Calculated properties

Cd₂HgS₃ (cadmium mercury sulfide) (Cmc2₁, orthorhombic) | GGA-PBE | E_f -0.49 eV per atom
PdSeS (P21/c), neutral Pd vacancy (next to 4 S), 24-atom cell, from the pure elements | PET-MAD-S 1.6 (machine-learned potential) (remark: doubtful: it relaxed to a cell whose proportions differ from the given one's by over 8%) | formation energy 2.08 eV
B1 zinc oxide | rigid-ion Morse (force field) | atomic volume 9.1 Å^3/atom [experiment: ZnO (P63mc): volume 11.90 Å³/atom (298 K, diffraction)]
SnSb₂Te₄ (R-3m, rhombohedral) | rVV10 | unit-cell edge length a 4.425 Å | c lattice constant 41.76 Å | calculated density 6.140 g/cm^3 | mean nearest-neighbour (NN) spacing 3.113 Å | average spacing between adjacent layers 13.92 Å [experiment: a = 4.296, c = 41.542 Å (powder X-ray diffraction at room temperature), density 6.493 g/cm³ (trigonal, calculated from lattice parameters)]
β-tin nitride, neutral N vacancy defect (Vac(N)) (site 1 of 2), Sn-rich limit, 28-atom supercell | PBE+D3 | formation energy 1.20 eV
ZrNbC₂ (zirconium niobium carbide) (R-3m, rhombohedral), Mn replacing Nb (Mn(Nb)), 1-in-7 replacement | GGA-PBEsol | unit-cell edge length a 3.200 Å | c lattice constant 15.70 Å | ⟨d⟩ from the doped site to its 6 NNs 2.189 Å | ΔV/V (per-atom volumes) -1.232 %
Ge₂Si₂C (R3m, rhombohedral), Ga replacing Si (Ga(Si)) (site 1 of 4), 25% Ga doping | PBE+D3(BJ) | N(E) within ~0.4 eV of E_F 0.190 states/eV per atom
aluminum tantalate (Pbcn, orthorhombic), neutral Al vacancy defect (Vac(Al)), 48-site supercell | GGA-PBEsol | net magnetic moment of the simulation cell (spin only) 3 μB | largest single-site spin moment (m_max) 0.291 μB